{"formula": "VNb6In", "sg": "Pm-3", "xc": "SevenNet-0 (machine-learned potential)", "G_VRH [GPa]": 42.62, "Hill Young's modulus E_H [GPa]": 116.8, "single-crystal elastic constant C11 [GPa]": 231.1, "single-crystal elastic constant C12 [GPa]": 108.8, "single-crystal elastic constant C44 [GPa]": 33.34, "Voigt-Reuss-Hill Poisson ratio ν_VRH": 0.370}
{"formula": "TiNb3Al4", "sg": "Pm", "xc": "r²SCAN", "formation energy [eV per atom]": -0.34}
{"formula": "Al5PAsSb3", "sg": "Imm2", "xc": "PBEsol", "remark": "doubtful", "one-third of the trace of the high-frequency dielectric tensor": 10.98, "Tr(κ_L)/3 at room temperature [W/mK]": 19.39, "average lattice thermal conductivity of the isotopically pure crystal at room temperature [W/mK]": 19.58, "directionally averaged long-wavelength refractive index": 3.314}
{"formula": "CuTaGe", "sg": "I4/mmm", "xc": "HSE06", "density of states N(E) averaged over approximately E_F ± 0.2 eV [states/eV per atom]": 0.207}
{"formula": "VWCN", "sg": "Pmn21", "xc": "PBEsol+DMFT", "max. long-lived d moment (PM state) [μ_B]": 0.000, "maximum instantaneous local moment of a d shell [μ_B]": 1.708, "quasiparticle mass enhancement 1/Z": 1.127}
{"formula": "SrCaPt3Zn", "sg": "R3m", "case": "at 20 GPa", "xc": "LDA (VWN)", "density of states N(E) averaged over approximately E_F ± 0.2 eV [states/eV per atom]": 0.252}
{"formula": "Cd2SSe", "sg": "I-42d", "xc": "PET-MAD-S 1.6 (machine-learned potential)", "energy relative to the P-4m2 phase [meV per atom]": -3.12}
{"formula": "ScKF4", "sg": "P4/mmm", "xc": "WC", "volume [Å^3/atom]": 13.3, "experiment": "ScKF4 (C2/m): volume = 16.71 Å³/atom (293 K, diffraction)"}